{"formula": "dwornikite (H₂NiSO₅)", "xc": "DFT (PBE)", "mean atomic volume [Å³/atom]": 9.8, "lab value": "volume = 9.53 Å³/atom (diffraction)"}
{"formula": "Al2AsBi", "sg": "P3m1", "case": "(11-20) surface, 6.4 Å film", "xc": "DFT (PBEsol)", "conduction band minimum below the vacuum level [eV]": 4.50}
{"formula": "ordered InP₀.₅Sb₀.₅", "sg": "Cm", "xc": "MACE-MPA-0 (machine-learned potential)", "mean atomic volume [Å³/atom]": 31.1}
{"formula": "Cd₄SO₃", "sg": "P4̄3m", "xc": "r2SCAN meta-GGA", "remark": "doubtful: it includes the strain energy of another functional's geometry", "mixing energy relative to CdO and CdS in the F4̄3m structure [meV atom⁻¹]": 44.15}
{"formula": "BiSbTe3", "sg": "P2/m", "xc": "PBE+D3(BJ)", "cell length a [Å]": 7.496, "unit-cell edge length b [Å]": 4.317, "c lattice constant [Å]": 10.34, "theoretical density [g/cm^3]": 7.302, "mean nearest-neighbour distance [Å]": 3.047, "conventional unit cell angle β [deg]": 104.0}
{"formula": "Sr2SnTiO6", "sg": "P4/mmm", "xc": "MACE-MPA-0 (machine-learned potential)", "bulk modulus K [GPa]": 155}
{"formula": "Ti₂HfCN₂", "sg": "P3̄m1", "xc": "DFT (PBEsol)", "DOS near E_F (about ±0.4 eV) [states/eV per atom]": 0.328}
{"formula": "Ga₂Al₂SbAs₃", "sg": "R3m", "case": "(112̄0) surface plane, 6.2 Å slab", "xc": "r2SCAN meta-GGA", "conduction band minimum below the vacuum level [eV]": 4.80}